Calculated properties

We ran LDA on barium iron tantalate (space group P4/mmm, #123) (-1.6% biaxial strain parallel to (001)) (remark: not the ground state) and found that its net magnetic moment μ is 0.38 μB per atom.
We ran HSE on CoGdGe3 (space group Cmmm, #65) and found that its net magnetic moment μ is 1.60 μB per atom.
Measurements on NiTiO3 (R-3) find a saturation moment per atom of 0.446 μB (in a saturating field, 1.5 K, pulsed-field magnetisation). We ran HSE on ilmenite nickel(II) titanate (space group R-3, #148) (remark: not the ground state) and found that its net magnetic moment μ is 0.40 μB per atom.
When NiMnCo2Fe6 (space group P4mm, #99) (P4mm ordering, 14% unlike pairs) is calculated with GGA-PBEsol, the net magnetic moment μ is 2.01 μB per atom.
When IrBa4O6 (space group R-3c, #167) is calculated with HLE17, the net magnetic moment μ is 0.09 μB per atom.
When ZnNiSm2O6 (space group C2/m, #12) is calculated with PBEsol+SOC, the net magnetic moment μ is 0.99 μB per atom.
We ran HSE on FeCaOTe (space group P21/m, #11) (-1% biaxial strain parallel to (001)) and found that its net magnetic moment μ is 0.00 μB per atom.
When Mn6CO2 (space group P-31m) (at 10 GPa) is calculated with optB88-vdW, the net magnetic moment μ is 1.35 μB per atom.
We ran GGA-PBEsol on GaNi2BiO6 (space group R3, #146) (-3.6% biaxial strain parallel to (11-20)) and found that its net magnetic moment μ is 0.18 μB per atom.
When neptunium disilicide (space group C2/c, #15) (uniaxially strained by +1.2% along [010]) is calculated with GGA-PBEsol, the net magnetic moment μ is 0.00 μB per atom.
We ran r²SCAN on Ni5Co2Fe (space group Cmmm, #65) and found that its net magnetic moment μ is 1.27 μB per atom.
When MnCoPtAl (space group F-43m) is calculated with vdW-DF2, the net magnetic moment μ is 1.25 μB per atom.
We ran vdW-DF2 on RuLaBa2O6 (space group R-3, #148) (uniaxially strained by +1.6% along [1-100]) and found that its net magnetic moment μ is 0.30 μB per atom.
When Au2Fe3 (space group P4/mmm, #123) is calculated with rev-vdW-DF2, the net magnetic moment μ is 1.61 μB per atom.
We ran BEEF-vdW on Co2Ga2Se5 (space group P-3m1) and found that its net magnetic moment μ is 0.22 μB per atom.
When Sc4Ti2N (space group I4/mmm) is calculated with r²SCAN, the net magnetic moment μ is 0.88 μB per atom.
We ran GGA-PBEsol on Cu3Co (space group I4/mmm, #139) and found that its net magnetic moment μ is 0.34 μB per atom.
We ran r²SCAN+rVV10 on NiPd2Fe3 (space group Imma, #74) and found that its net magnetic moment μ is 1.76 μB per atom.
We ran optB86b-vdW+SOC on Co2ScO6 (space group P-31m) and found that its net magnetic moment μ is 0.33 μB per atom.
When Ni6CoFeB4 (space group Amm2, #38) is calculated with r²SCAN, the net magnetic moment μ is 0.39 μB per atom.
When MgCrRh4Ga2 (space group P4/mmm) is calculated with LDA, the net magnetic moment μ is 0.00 μB per atom.
We ran HSE on RuY2LiO6 (space group C2/m, #12) (at 20 gigapascals) and found that its net magnetic moment μ is 0.30 μB per atom.
When Fe2CrCSn (space group P4/mmm, #123) (+2% (001) biaxial strain, out-of-plane dimension fixed) is calculated with MGGAC, the net magnetic moment μ is 1.22 μB per atom.
When SrB2MnO6 (space group R-3, #148) (ferromagnetic alignment) is calculated with GGA-PBEsol, the net magnetic moment μ is 0.30 μB per atom.
We ran GAM on Ni4Si (space group P4/nmm, #129) and found that its net magnetic moment μ is 0.11 μB per atom.
We ran r²SCAN+rVV10 on C6H23N3NiO7Se (space group P-1, #2) and found that its net magnetic moment μ is 0.05 μB per atom.
We ran r²SCAN on CrFrTe2 (space group R-3m, #166) and found that its net magnetic moment μ is 0.75 μB per atom.
We ran HSE on VCr3MgSe8 (space group R3m, #160) (at the lattice parameters of MgCr3VS8) and found that its net magnetic moment μ is 0.69 μB per atom.
We ran AM05+SOC on Rh2MnS4 (space group Fd-3m, #227) and found that its net magnetic moment μ is 0.00 μB per atom.
We ran r²SCAN on Hg3MnS2Te2 (space group R-3m, #166) and found that its net magnetic moment μ is 0.60 μB per atom.
When Co5Zr (space group F-43m, #216) (-3.6% [111] uniaxial strain, lateral dimensions fixed) is calculated with GGA-PBEsol, the net magnetic moment μ is 1.04 μB per atom.
We ran HISS on VZrHf2N4 (space group Pmmm, #47) (at 6 gigapascals) and found that its net magnetic moment μ is 0.27 μB per atom.